Computed values

| Crystal | Space group | System | Theory | Remark | Result | observed |
|---|---|---|---|---|---|---|
| intermetallic Ti6MoCo5 | Immm, No. 71 | - | EAM (force field) | - | bulk modulus 127 GPa | - |
| yttrium lead silicide Y4Pb3Si5 | C2, No. 5 | - | DFT-r2SCAN | - | density of states within about 0.4 eV of the Fermi level 0.409 states/eV per atom | - |
| AsLa3S3 | P2_1/m, No. 11 | uniaxial strain ε = -0.8% along [001] | DFT-HSE06 | - | lattice constant a 8.158 Å; lattice constant b 4.345 Å; lattice constant c 11.58 Å; density 4.832 g/cm³; mean distance to the nearest neighbour 2.842 Å; shortest distance from La to its first shell of neighbours 2.727 Å | - |
| MgPd6In | P4/mmm | - | DFT-HSE06 | - | bulk modulus 141 GPa | - |
| Al2Ba2Se9SnSr | P-3m1, No. 164 | - | N12 | - | volume 26.1 Å³/atom | - |
| spinel Fe2GeO4 | - | (111) biaxial strain, ε = -1% | DFT-PBEsol | - | volume 10.3 Å³/atom | unstrained Fe2GeO4 (Fd-3m): volume 10.63 Å³/atom (diffraction) |
| intermetallic Li5MnPt6 | Immm, No. 71 | AFM, alternating (001) planes | DFT-r2SCAN | - | density of states within about 0.4 eV of the Fermi level 0.407 states/eV per atom; largest spin moment on one atom 3.844 μB | - |
| potassium sodium bromide K2Na3Br5 | C2/m, No. 12 | - | WC | - | computed band gap 4.03 eV | - |
| Br4C | I-42m, No. 121 | - | SCAN+rVV10 | - | mean electron mass 1.13 m_e | - |
| C3H3N7O3 | P-1 | -0.8% biaxial strain in the (100) plane | HSE06+D3 | - | computed smallest direct gap 4.434 eV; hole mass (harmonic mean over directions) 4.026 m_e; energy relative to the unstrained cell 0.307 meV/atom; mean in-plane stress, positive in tension -0.256 GPa | - |
| Co5Cu3 | R-3m | +2.25% biaxial strain in the (0001) plane | BEEF-vdW | - | density of states within about 0.2 eV of the Fermi level 1.096 states/eV per atom; spin polarisation near the Fermi level -74.14 %; largest spin moment on one atom 1.680 μB | - |
| intermetallic V4CrFe3 | P4/mmm, No. 123 | - | PET-OMat-S (machine-learned potential) | - | energy of formation -0.14 eV/atom | - |
| MgMnCoPt | F-43m | - | r²SCAN+rVV10 | - | net moment 1.27 μB/atom | - |
| Ar | Fm-3m, No. 225 | under 4.5 GPa pressure | Hartree-Fock | - | computed smallest direct gap 18.96 eV | Ar (solid, Fm-3m) at ambient pressure: band gap 14.3 eV (solid, not at room temperature) |
| Cd6S2SeTe3 | Cm, No. 8 | - | DFT-r2SCAN | - | energy of formation -0.64 eV/atom | - |
| AsGa3N5Sb3 | P3m1, No. 156 | under 3 GPa pressure | r²SCAN+D3(BJ) | - | volume 16.3 Å³/atom | - |
| Xe | P6_3/mmc, No. 194 | under 1.5 GPa pressure | HSEsol | - | mean electron mass 0.34 m_e | - |
| intermetallic LaPdAuSn2 | P4/nmm, No. 129 | - | optB86b-vdW | - | density of states within about 0.2 eV of the Fermi level 0.423 states/eV per atom | - |
| Mo6SnPb | Pm-3 | - | DFT-PBEsol | - | volume 16.5 Å³/atom | - |
| epsilon1-Cu3Ge | - | - | DFT-r2SCAN | - | lattice constant a 4.178 Å; lattice constant b 5.237 Å; lattice constant c 4.529 Å; density 8.823 g/cm³; mean distance to the nearest neighbour 2.570 Å; shortest distance from Ge to its first shell of neighbours 2.566 Å | a = 4.2 Å (on the paper's own axes) |
| calcium potassium selenide CaK2Se2 | P-3m1, No. 164 | (10-10) biaxial strain, ε = -0.8% | GLLB-SC | doubtful | hole mass (harmonic mean over directions) 3.248 m_e | - |
| Sr3PbTi2O9 | P-3m1 | - | MS-PBEl | - | volume 13.3 Å³/atom | - |
| Pd5Ni4 | Immm | spins ferromagnetic | rMS-RPBEl | - | computed band gap 0.00 eV | - |
| Ta2GaC | R-3m | - | DFT-PBEsol | - | elastic constant C13 136.4 GPa; elastic constant C33 305.1 GPa; elastic constant C44 41.69 GPa; Poisson's ratio (Hill average) 0.337; longitudinal speed of sound in a polycrystal 4.755 km/s; transverse speed of sound in a polycrystal 2.356 km/s | - |